Calculated properties

| Crystal | Symmetry | System | Method | Remark | Result | measured |
|---|---|---|---|---|---|---|
| CuGeO2 | P4/nmm, no. 129 | - | vdW-DF-cx | - | density of states within about 0.2 eV of the Fermi level 0.302 states/eV per atom | - |
| TiSiC2 | P3m1 | +0.8% biaxial strain in the (11-20) plane | LDA | - | volume 11.4 Å³ per atom | - |
| Nb2Ni21B6 | Fm-3m, no. 225 | - | PBE | - | magnetic moment 0.00 μB per atom | - |
| Li2GeWO6 | R-3 | +2.4% biaxial strain in the (10-10) plane | HSE06@PBE | - | theoretical band gap 4.01 eV | - |
| wurtzite Si0.5Ge0.5 | P63mc, no. 186 | biaxial ε∥ = +0.8%, (10-10) plane | Tersoff (force field) | - | volume 21.5 Å³ per atom | - |
| Hf2VSe6 | P-3m1, no. 164 | - | rev-vdW-DF2 | doubtful | volume 23.0 Å³ per atom | - |
| Nb2Mo5 | Fmmm, no. 69 | uniaxial strain ∥ [100]: +2% | PBEsol | - | volume 16.0 Å³ per atom | - |
| Ga2NP | R-3m, no. 166 | - | r²SCAN | - | density of states within about 0.2 eV of the Fermi level 0.247 states/eV per atom; mean Fermi velocity 9.212 10⁵ m/s | - |
| ScPb2BiO6 | Fm-3m, no. 225 | lattice parameters set to ScPb2SbO6 values | PBE | - | mean distance to the nearest neighbour 2.210 Å; mean distance from the Bi site to its 6 nearest neighbours 2.058 Å | - |
| Pb2AlBiO6 | Fm-3m, no. 225 | at 8 GPa | r²SCAN | doubtful | hole mass (harmonic mean over directions) 0.603 m_e | - |
| EuNi2Ge3 | I4/mmm, no. 139 | - | PBE+U | - | formation energy -0.42 eV per atom | - |
| CoMo2 | Fmmm, no. 69 | - | LAK | doubtful: it includes the strain energy of another functional's geometry | formation energy 0.33 eV per atom | - |
| NaCsGeF6 | F-43m, no. 216 | - | PET-MAD-S 1.6 (machine-learned potential) | - | bulk modulus 29 GPa | - |
| Rb6V2O7 | P21/c | - | PBE+U | - | lattice constant a 6.960 Å; lattice constant b 9.586 Å; lattice constant c 11.85 Å; β of the conventional cell 124.0 ° | - |
| strontium lanthanum gallate | I4mm, no. 107 | - | PBEsol | - | hole mass (harmonic mean over directions) 2.258 m_e | - |
| LaIr2 | Fd-3m | -3% biaxial strain in the (001) plane | PBE | - | density 15.41 g/cm³; mean distance to the nearest neighbour 2.812 Å; shortest distance from Ir to its first shell of neighbours 2.653 Å; longest distance from Ir to its first shell of neighbours 2.745 Å; strain normal to the (001) plane 3.608 % | - |
| ordered ZnSe0.5S0.25Te0.25 | Pm, no. 6 | - | PBE+D4 | - | theoretical smallest direct gap 0.813 eV | - |
| zinc-blende GaP | F-43m | - | PBE | - | volume 20.9 Å³ per atom | volume 20.24 Å³/atom (diffraction) |
| ReO3-type tungsten(VI) oxide | - | biaxial ε∥ = +1%, (001) plane | GW (G₀W₀@PBE) | - | theoretical smallest direct gap 2.132 eV | unstrained WO3 (P21/c): smallest direct gap 3.5 eV (direct optical gap, photoelectrochemical) |
| NaSbSeTe | - | two-dimensional structure | PBEsol | - | hole mass (harmonic mean over directions) 0.109 m_e | - |
| cubic perovskite strontium cobaltite | Pm-3m, no. 221 | biaxial ε∥ = -1%, (111) plane | PBEsol | - | density of states within about 0.2 eV of the Fermi level 0.655 states/eV per atom; spin polarisation near the Fermi level -74.96 %; largest spin moment on one atom 1.813 μB; energy relative to the unstrained cell 2.605 meV/atom; mean in-plane stress, positive in tension -3.634 GPa | unstrained SrCoO3 (cubic perovskite, Pm-3m): ordered moment 2.1 μB (polycrystal, for Co, electrochemical synthesis) |
| HfSSe | P-3m1 | - | r2SCAN+rVV10 | - | lowest optical phonon at the zone centre (negative if imaginary) 22.01 cm⁻¹ | - |
| Pt4Tl2Bi3I3 | - | two-dimensional structure | r²SCAN | doubtful | electron affinity 3.60 eV | - |
| GaBNAs | P-6m2, no. 187 | at 0.5 GPa | r2SCAN+D4 | - | volume 17.1 Å³ per atom | - |